| compound | symmetry | case | functional | remark | result | experiment |
|---|---|---|---|---|---|---|
| orthorhombic BaZrPb2Se7 | Imma | at a pressure of 3 GPa | PBEsol | - | maximum first-shell bond length around selenium 3.143 Å; volumetric change -6.429 % | - |
| hexagonal ordered InSe0.5S0.5 | P-6m2 | -1% (0001) biaxial strain | r²SCAN+D3(BJ) | - | m_h* (harmonic average over directions) 0.316 m_e; strain-induced change in total energy 1.728 meV/atom; avg. in-plane stress (+ = tension) -0.977 GPa | - |
| orthorhombic Fe3Pt2Ni3 | Pmmm | shear strain of +3% between the [100] and [010] directions | PBE | - | net magnetic moment μ 1.43 Bohr magnetons per atom | - |
| cubic Ba2CaMoO6 | Fm-3m | -1.5% (001) biaxial strain | PBE | - | static dielectric constant 50.1 | - |
| hexagonal tantalum carbide (TaC) | P-62m | - | r²SCAN | - | E_form -0.23 eV/atom | TaC (rock-salt, Fm-3m): formation enthalpy = -144.8 kJ/mol (298 K) |
| rhombohedral zinc silicon nitride (ZnSiN2) | R-3m | fixed ZnGeN2 cell | PBEsol | - | mean NN distance 2.055 Å; average nearest-neighbor distance at the 6-coordinate Si site 1.984 Å | - |
| TaNi6Ge3Si3 | P-6m2 | - | SCAN | doubtful: it includes the strain energy of another functional's geometry | E_form -0.36 eV/atom | - |
| trigonal ScGa2AlN4 | P3m1 | - | PBE | - | mean atomic volume 12.2 Å³/atom | - |
| rhombohedral ordered TiS1.75Se0.25 | R3m | - | PET-OMAD-S (machine-learned potential) | - | C44 28.22 GPa | - |
| orthorhombic arsenic(V) oxide (As2O5) | Fdd2 | +2.4% (100) biaxial strain, out-of-plane dimension fixed | LDA | - | electron effective mass m* 0.65 m_e | - |
| tetragonal thallium indium diselenide (TlInSe2) | I4/mcm | - | PET-OMat-S (machine-learned potential) | - | arithmetic mean of the Voigt and Reuss shear moduli 8.99 GPa; Young's modulus (Voigt–Reuss–Hill average) 23.72 GPa; C11 32.20 GPa; C12 13.88 GPa; C13 11.50 GPa; C33 67.15 GPa | C11 = 42.11 GPa (single crystal, ultrasonic pulse-echo overlap), C12 = 12.59 GPa (single crystal, ultrasonic pulse-echo overlap), C13 = 8.93 GPa (single crystal, ultrasonic pulse-echo overlap), C33 = 83.54 GPa (single crystal, ultrasonic pulse-echo overlap) |
| rhombohedral K3CO3F | R-3c | +2% (10-10) biaxial strain | PBE | - | strain-induced change in total energy 1.645 meV/atom; avg. in-plane stress (+ = tension) 0.818 GPa | - |
| orthorhombic Rh2Sn | Pnma | -1% axial strain in the [010] direction | PBE | - | DOS within ~0.4 eV of E_F 0.765 states/eV per atom; strain-induced change in total energy 0.369 meV/atom; uniaxial tensile stress (negative in compression) -0.853 GPa | - |
| tetragonal ordered HgS0.5Te0.5 | P-4m2 | - | PET-OMat-S (machine-learned potential) | - | bulk modulus B 41 GPa | - |
| hexagonal ordered W0.75Mo0.25S2 | P-6m2 | +0.5% axial strain in the [1-100] direction | CHGNet 0.3.0+D3(BJ) (machine-learned potential) | - | strain-induced change in total energy 0.154 meV/atom; uniaxial tensile stress (negative in compression) 0.593 GPa | - |
| trigonal ordered Cd0.5Hg0.5S | P3m1 | ordered P3m1 structure with 33% unlike-atom pairs | RPBE | - | mean atomic volume 27.7 Å³/atom | - |
| WMoSe2Te2 | Cm | -2.4% uniaxial strain along [010] | LDA | - | electron effective mass m* 0.49 m_e | - |
| tetragonal Hf2MoNb2N5 | I4mm | - | LDA | - | calculated band gap E_g 0.00 eV | - |
| β-pyrochlore RbOs2O6 | - | - | PBE | - | DOS within ~0.4 eV of E_F 0.585 states/eV per atom | - |
| ζ-niobium(V) oxide | - | - | mBJ | - | calculated lowest direct bandgap 3.449 eV | Nb2O5 (orthorhombic, Pbam): band gap = 3.5 eV |
| hexagonal Pb2Ti2P3Cl3 | P-6m2 | at a pressure of 0.5 GPa | r²SCAN | - | calculated band gap E_g 0.00 eV | - |
| cubic ordered Ta3Ge0.5Si0.5 | Pm-3 | +2% (001) biaxial strain | r²SCAN+rVV10 | - | DOS within ~0.2 eV of E_F 0.929 states/eV per atom | - |
| cubic calcium fluoride (CaF2) | Fm-3m | - | MACE-MPA-0 (machine-learned potential) | - | bulk modulus B 71 GPa | bulk modulus = 86 GPa (from measured single-crystal elastic constants) |
| tetragonal BaSrMo2O6 | P4/mmm | - | PBEsol | doubtful | DOS within ~0.2 eV of E_F 0.353 states/eV per atom | - |